Calculations on KCs$_2$P (Fm$\bar{3}$m) with LDA (remark: doubtful: it includes the strain energy of another functional's geometry) yield a formation energy per atom of -0.29 eV atom⁻¹. Calculations on Hf$_8$Rh$_2$AgAu (I4/mmm) ((110) plane strained biaxially by -2%) with HSE06 yield a calculated E$_{gap}$ of 0.00 eV. With LDA, we obtain for Mn$_4$Zn$_3$GaSi$_4$ (Amm2) a density of states within about 0.4 eV of the Fermi energy of 0.462 states/eV per atom, an electron spin polarization in an energy window around E$_F$ of -20.39 % and a highest spin magnetic moment among all atomic sites of 2.218 Bohr magnetons. Calculations on ordered HgS$_{0.5}$Se$_{0.5}$ (I$\bar{4}$2d) with PBEsol (remark: doubtful: two programs disagree under PBEsol) yield a formation energy per atom of -0.19 eV atom⁻¹. Calculations on SrAg$_2$PbCl$_6$ (R$\bar{3}$) (-1.5% [1$\bar{1}$00] uniaxial strain) with r²SCAN+rVV10 yield an atomic volume of 28.3 Å³/atom. With optB88-vdW, we obtain for In$_2$Ga$_3$PAs$_4$ (R3m) an atomic volume of 25.4 Å³/atom. With PBEsol, we obtain for Ag$_3$InSb$_2$ (I4/mmm) (remark: without LO-TO splitting) a highest phonon wavenumber at q = 0 (without LO–TO splitting) of 176 cm⁻¹. With HSE06, we obtain for Cs$_2$MoF$_5$ (P4/mmm) (remark: not the ground state; without LO-TO splitting) a highest phonon wavenumber at q = 0 (without LO–TO splitting) of 507 cm⁻¹. With r2SCAN, we obtain for VRuIr$_6$ (P4/mmm) a density of states within about 0.2 eV of the Fermi energy of 0.822 states/eV per atom. Calculations on Rb4Br3I (Cmmm) with r2SCAN (remark: without LO-TO splitting) yield a highest phonon wavenumber at q = 0 (without LO–TO splitting) of 96 cm⁻¹. Calculations on KAlSe$_2$ (R$\bar{3}$m) with PET-OMat-S (machine-learned potential) yield a G$_{Hill}$ of 24.41 GPa, a modulus of elasticity (Hill average) of 61.50 GPa, a stiffness matrix element C11 of 78.92 GPa, a stiffness matrix element C12 of 31.47 GPa, a stiffness matrix element C13 of 20.64 GPa and a stiffness matrix element C33 of 80.92 GPa. With PBEsol, we obtain for Nb$_2$VMo (P4/mmm) a directionally averaged resistivity–mean free path product of 5.002 10⁻¹⁶ Ω m², a (ρλ)_ab of 5.079 10⁻¹⁶ Ω m², a (ρλ)_c of 4.855 10⁻¹⁶ Ω m², a ν (Hill average) of 0.404, a longitudinal acoustic velocity (polycrystalline average) of 5.484 km/s and a polycrystalline transverse sound velocity of 2.200 km/s. With HSE06, we obtain for antifluorite Li$_2$O (+4.5% [001] uniaxial strain) an atomic volume of 8.2 Å³/atom. When unstrained Li2O (Fm-3m) is measured, the volume is 8.18 Å³/atom (diffraction). With PBEsol, we obtain for BeZn$_3$SeTe$_3$ (R3m) a formation energy per atom of -0.40 eV atom⁻¹. With HISS, we obtain for Mg$_2$YPt$_2$ (I4/mmm) an atomic volume of 19.9 Å³/atom. With PBEsol, we obtain for Al4PAs3 (Pmm2) (-3% uniaxial strain along [001]) a ΔE vs. the undeformed cell of 4.463 meV/atom and a uniaxial stress (+ tensile, − compressive) of -2.031 GPa. Calculations on YLuPAsO$_8$ (I$\bar{4}$m2) (with the lattice vectors of YLuVAsO$_8$) with r2SCAN yield a low-frequency dielectric constant of 10.9. With DSH, we obtain for Al$_2$Se$_3$ (Imm2) a calculated direct band gap of 2.965 eV. As measured, Al2Se3 (wurtzite, P63mc) has a band gap of 3.1 eV (298 K). Calculations on Sc$_6$Sn$_2$C (Fm$\bar{3}$m) (with the lattice vectors of Sc$_6$Sn$_2$O) with r2SCAN yield a mean nearest-neighbour distance of 2.424 Å and an average distance from the C site to its 6 nearest neighbors of 2.211 Å. With PBEsol, we obtain for CaZrO$_3$ (R3c) a stiffness matrix element C13 of 98.51 GPa, a stiffness matrix element C33 of 197.5 GPa, a stiffness matrix element C44 of 75.86 GPa, a ν (Hill average) of 0.290, a longitudinal acoustic velocity (polycrystalline average) of 7.483 km/s and a polycrystalline transverse sound velocity of 4.073 km/s. Calculations on CuAgZnSnS$_4$ (I$\bar{4}$) with BEEF-vdW yield an atomic volume of 22.4 Å³/atom. With r²SCAN+rVV10, we obtain for InSnGaF$_6$ (P3) (remark: doubtful; without LO-TO splitting) a highest phonon wavenumber at q = 0 (without LO–TO splitting) of 535 cm⁻¹. With PBEsol, we obtain for Ti4PtCu (P4/mmm) a B$_0$ of 152 GPa. With r2SCAN, we obtain for SrCaYAgSe$_4$ (P2/m) ((001) plane strained biaxially by +0.8%) an average electronic part of the relative permittivity of 6.071 and an isotropically averaged refractive index n(λ → ∞) of 2.464. Calculations on GaTaSe4 (P2/c) (on the lattice of InTaSe4) with r2SCAN (remark: without LO-TO splitting) yield a highest phonon wavenumber at q = 0 (without LO–TO splitting) of 265 cm⁻¹. With PBEsol+SOC, we obtain for LaYCuZn (F-43m) (on the lattice of LaYAgZn) a density of states within about 0.2 eV of the Fermi energy of 1.005 states/eV per atom and a ⟨v$_F$⟩ of 3.066 10⁵ m/s. Calculations on AgCo2Al3 (P4/mmm) with HISS yield a stiffness matrix element C33 of 177.1 GPa, a stiffness matrix element C44 of 82.73 GPa, a ν (Hill average) of 0.241, a longitudinal acoustic velocity (polycrystalline average) of 6.387 km/s, a polycrystalline transverse sound velocity of 3.732 km/s and a Debye temperature (elastic) of 526.8 K. With MACE-MPA-0 (machine-learned potential), we obtain for Sr$_3$ZnGa$_3$Si$_2$ (P$\bar{6}$2m) a formation energy per atom of -0.31 eV atom⁻¹. Calculations on CsLi$_2$As (Pmmn) with PBEsol (remark: doubtful) yield a m$_h$* (harmonic average over directions) of 0.413 mₑ. With r2SCAN, we obtain for Hg2Pb2SSeTe2 (Cmm2) a formation energy per atom of -0.25 eV atom⁻¹. Calculations on Au$_2$CuAl (P4/mmm) with PET-OMAD-S (machine-learned potential) yield a lowest zone-center optical phonon frequency (negative if imaginary) of 49.77 cm⁻¹. With WC, we obtain for Mn$_2$FeNi (Pmm2) (under an applied pressure of 4 GPa) a density of states within about 0.2 eV of the Fermi energy of 1.138 states/eV per atom and a ⟨v$_F$⟩ of 2.225 10⁵ m/s.